Simulation summary

Task: estimate the LDA result for Cu3SbSe4 in P-43m.
Answer: average volume per atom 21 Å^3/atom
Experimentally, Cu3SbSe4 (I-42m) has a volume of 22.59 Å³/atom (diffraction).

Q: What does rev-vdW-DF2 give for AgCu2PTe4 in I-42m?
A: The average volume per atom is 28 Å^3/atom.

Q: What does r2SCAN give for ZrMoZn4 in F-43m?
A: The average volume per atom is 15 Å^3/atom.

Task: estimate the r2SCAN result for CsRb2Br3 in P-3m1.
Answer: average volume per atom 44 Å^3/atom

Q: What does vdW-DF-cx give for NaCl-type CaTe?
A: The average volume per atom is 32 Å^3/atom.
Measurements on CaTe (Fm-3m) find a volume of 31.93 Å³/atom (diffraction).

Task: estimate the LDA result for Mo2Si in I4/mcm.
Answer: average volume per atom 14 Å^3/atom

Task: estimate the PBEsol result for Ba2GeSe4 in P2_1/m.
Answer: average volume per atom 30 Å^3/atom
Experimentally, it has a volume of 30.72 Å³/atom (diffraction).

Task: estimate the vdW-DF3-opt2 result for Ga2Al2As3Sb in Cmm2.
Answer: average volume per atom 25 Å^3/atom